DFT results

formula	space group	method	volume [A^3/atom]	measured
calcium subnitride (Ca2N)	R-3m, No. 166	B3LYP	24	volume 24.02 Å³/atom (298 K, diffraction)